Calculated properties

## monoclinic Nb2Ti3C5 (C2/m), (110)-oriented surface, thickness t = 8.7 Å
hybrid DFT (HSE06) results
calculated band gap: 0.00 eV

## tetragonal Ca2ScPd3 (P4/mmm)
DFT (PBEsol) results
calculated band gap: 0.00 eV

## ilmenite-type zinc metasilicate (R-3), (11-20)-oriented surface, thickness t = 9.5 Å
DFT (PBEsol) results
calculated band gap: 2.99 eV

## orthorhombic Sc6ZnAl5 (Cmmm), (010)-oriented surface, thickness t = 14.2 Å
hybrid DFT (HSE06) results
calculated band gap: 0.00 eV

## trigonal BaTiAs2O8 (P-3)
DFT-LDA results
calculated band gap: 2.78 eV

## orthorhombic MgZn5GeO8 (Immm)
PBE0 results
calculated band gap: 4.08 eV

## NbPt6Ni2 (C2/m)
r2SCAN+rVV10 results
calculated band gap: 0.00 eV

## Ta3Ir5 (Pbam)
DFT (r2SCAN) results
calculated band gap: 0.00 eV

## Ta4NbW (P4/mmm), (110) surface, 6.9 Å film
hybrid DFT (HSE06) results
calculated band gap: 0.00 eV

## monoclinic Li2TeS3 (P21/c), (001)-oriented surface, thickness t = 7.7 Å
DFT (PBEsol) results
calculated band gap: 1.19 eV
expt.: bulk Li2TeS3 (P21/c): band gap = 1.95 eV (powder, diffuse reflectance)

## hexagonal TiRhAs (P-62m)
hybrid DFT (HSE06) results
calculated band gap: 0.00 eV

## trigonal Rb3HCl2 (P-3m1)
HSE12 results
calculated band gap: 4.62 eV

## orthorhombic HfTi7N4 (Imm2), (010)-oriented surface, thickness t = 6.9 Å
hybrid DFT (HSE06) results
calculated band gap: 0.00 eV

## monoclinic Ag5Al6 (C2/m), (001)-oriented surface, thickness t = 13.3 Å
HISS results
calculated band gap: 0.00 eV

## orthorhombic Fr3CsCuBr3 (Amm2)
DFT (PBEsol) results
calculated band gap: 2.20 eV

## SrMgHfPt2 (I-4m2)
hybrid DFT (HSE06) results
calculated band gap: 0.00 eV

## tetragonal MnAu4Ag (P4/mmm), (101)-oriented surface, thickness t = 9.4 Å
vdW-DF-C09 results
remark: not the ground state
calculated band gap: 0.00 eV

## trigonal HgBi2 (P-3m1), (10-10)-oriented surface, thickness t = 15.6 Å
HISS+SOC results
calculated band gap: 0.00 eV

## tetragonal InGa4Sb5 (I-4), (100)-oriented surface, thickness t = 4.9 Å
HISS+SOC results
calculated band gap: 0.57 eV

## trigonal AlGeTe3 (P-31m), two-dimensional (2D) nanosheet, 1 monolayer
HISS results
calculated band gap: 2.22 eV

## trigonal InSiO3 (P-31m), (11-20)-oriented surface, thickness t = 4.8 Å
DFT (PBEsol) results
calculated band gap: 2.40 eV

## monoclinic BaSiSe3 (C2/m)
r2SCAN+SOC results
calculated band gap: 2.59 eV

## cubic Ti3Te (Pm-3m), (111)-oriented surface, thickness t = 9.4 Å
mBEEF results
calculated band gap: 0.00 eV

## monoclinic indium sulfide (Cm), two-dimensional (2D) nanosheet, 2-layer-thick film
HSE06+D3 results
calculated band gap: 2.18 eV
expt.: bulk In2S3 (β, I41/amd): band gap = 2.1 eV (indirect)

## theta-alumina, (001)-oriented surface, thickness t = 10.9 Å
DFT-LDA results
calculated band gap: 2.96 eV
expt.: bulk Al2O3 (θ, C2/m): band gap = 7.4 eV

## cubic polonium (Pm-3m), (001)-oriented surface, thickness t = 9.9 Å
hybrid DFT (HSE06) results
calculated band gap: 0.00 eV
expt.: bulk Po (Pm-3m): band gap = 0 eV (metallic, no gap)

## tetragonal Cu2AlBS4 (I-4), (100)-oriented surface, thickness t = 10.1 Å
hybrid DFT (HSE06) results
calculated band gap: 1.77 eV

## monoclinic HfTiSnSe2S4 (Cm)
GAM results
calculated band gap: 0.49 eV

## Cu5Si (P-62m)
hybrid DFT (HSE06) results
calculated band gap: 0.00 eV

## LiLaAu2Zn2 (C2/m)
hybrid DFT (HSE06) results
calculated band gap: 0.00 eV

## laurionite-type SrHOI, (010)-oriented surface, thickness t = 8.4 Å
DFT (r2SCAN) results
calculated band gap: 4.20 eV

## tetragonal HfNbSn (I4/mmm), (100)-oriented surface, thickness t = 8.0 Å
hybrid DFT (HSE06) results
calculated band gap: 0.00 eV